Simulation summary

Within r²SCAN+rVV10, HfSSe (#12) is found to have a ΔEf of -1.7 eV/atom. Within PBEsol, MgFeNi2C (#123) (-1.5% strain along [100], no Poisson relaxation) is found to have a density of states within about 0.2 eV of the Fermi energy of 0.484 states/eV per atom, a largest single-site spin moment (m_max) of 0.297 Bohr magnetons, a strain energy of 2.891 meV/atom and a σ (uniaxial, tension positive) of -6.058 GPa. Within BLYP, CrFe2Ir9 (P-3m1) (remark: doubtful: it includes the strain energy of another functional's geometry) is found to have a mixing energy relative to FeIr3 and CrIr3 in the Pm-3m structure of -2.473 meV/atom. SrAg5 (P6/mmm) (+3% biaxial strain in the (11-20) plane) was studied in r2SCAN (remark: without LO-TO splitting), where its highest Γ-point phonon frequency equals 187 cm-1. Within PBEsol, TiNiSb (#129) is found to have a bulk modulus B of 137 GPa. TiNbNi2Zn2 (#164) was studied in HSE06, where its atomic volume equals 13 Å³/atom. Within optB88-vdW, CaYSe2 (#123) is found to have a density of states within about 0.2 eV of the Fermi energy of 0.314 states/eV per atom and a ⟨vF⟩ of 7.537 10⁵ m/s. Sc5Rh (#12) was studied in HSE06, where its density of states within about 0.2 eV of the Fermi energy equals 0.884 states/eV per atom. AgAlSeTe (#24) was studied in r2SCAN, where its atomic volume equals 28 Å³/atom. Nb2VSi2 (#127) was studied in PBEsol, where its lowest zone-center optical phonon frequency (negative if imaginary) equals 105.6 cm-1, its phonon-limited in-plane resistivity ρab at 300 K equals 40.85 μΩ-cm, its phonon-limited electrical resistivity ρc at 300 K equals 90.35 μΩ-cm, its electron-phonon coupling strength λ equals 0.521 and its mean free path le of conduction electrons at 300 K equals 2.931 nm. Within LDA, In2SeS (#8) (ε_[010] = +2%, uniaxial) is found to have a calculated band-gap energy of 0.9 eV. Within WC, VCu3 (#221) is found to have a ΔEf of 0.3 eV/atom. In4AlP3Sb2 (#44) was studied in PET-OMat-S (machine-learned potential), where its ΔEf equals -0.2 eV/atom. AuCu2PS4 (#121) was studied in LDA, where its conduction-band effective mass equals 0.18 m₀. Ti2Sn2PtS10 (#164) (in the unit cell of Zr2Sn2PtS10) was studied in r²SCAN+rVV10 (remark: without LO-TO splitting), where its highest Γ-point phonon frequency equals 365 cm-1. Within HSE06, In3TiAl2Sb6 (#25) is found to have a ΔEf of -0.2 eV/atom. Within LDA, GaAlSSe2 (#9) ((001) biaxial strain, ε∥ = -4.5%, ε⊥ = 0) is found to have a strain energy of 35.73 meV/atom and an average in-plane normal stress (+ tensile, − compressive) of -6.337 GPa. Within LDA, ZnGeO3 (#38) is found to have a calculated band-gap energy of 1.3 eV. VW2MoSi8 (#65) was studied in PBEsol, where its calculated band-gap energy equals 0.0 eV. Within HSE06, WSi2C3 (#44) (ε_[001] = +0.75%, uniaxial) is found to have a calculated band-gap energy of 0.0 eV. ScZrP (#129) was studied in rVV10, where its density of states within about 0.2 eV of the Fermi energy equals 0.921 states/eV per atom. TePBr (#156) was studied in PET-OMat-S+D3(BJ) (machine-learned potential), where its ΔEf equals -0.2 eV/atom. SnSiGe2 (#115) (biaxial ε∥ = -2.25%, (001) plane) was studied in SCAN, where its atomic volume equals 24 Å³/atom. η-Mn3N2 (I4/mmm) (+3% biaxial strain in the (001) plane) was studied in r²SCAN+rVV10, where its density of states within about 0.4 eV of the Fermi energy equals 0.270 states/eV per atom, its largest single-site spin moment (m_max) equals 3.615 Bohr magnetons, its strain energy equals 17.78 meV/atom and its average in-plane normal stress (+ tensile, − compressive) equals 8.749 GPa. Experiment gives unstrained Mn3N2 (I4/mmm) an ordered moment of 3.4 μB (for Mn, 11 K, neutron powder diffraction). Within LDA, KVBr6 (#216) is found to have a bulk modulus B of 20 GPa. Within r2SCAN, SrGaPO (P3m1) (on the lattice of BaGaPO) (remark: doubtful: two programs disagree under PBEsol) is found to have an average nearest-neighbor distance at the 3-coordinate Sr site of 2.495 Å. B4P2AsSb (#38) was studied in r2SCAN, where its longest Sb–neighbour distance in the first coordination sphere equals 2.196 Å. Within r2SCAN, ZnCN2 (#166) is found to have an ω_max(Γ) of the simulation cell of 2074 cm-1. CaMgPH (#129) was studied in r2SCAN (remark: without LO-TO splitting), where its highest Γ-point phonon frequency equals 932 cm-1. Within vdW-DF-cx, Rb4HCl2Br (#10) (remark: doubtful) is found to have a conduction-band effective mass of 0.91 m₀. Within r2SCAN, Ga2AlSb2As (#44) is found to have a ΔEf of -0.3 eV/atom. MgGa2Se4 (#111) was studied in LDA, where its calculated band-gap energy equals 1.2 eV. Measurements on MgGa2Se4 (defect chalcopyrite-like, tetragonal, I-4) find a band gap of 2.96 eV (powder, 300 K, UV-Vis-NIR diffuse reflectance).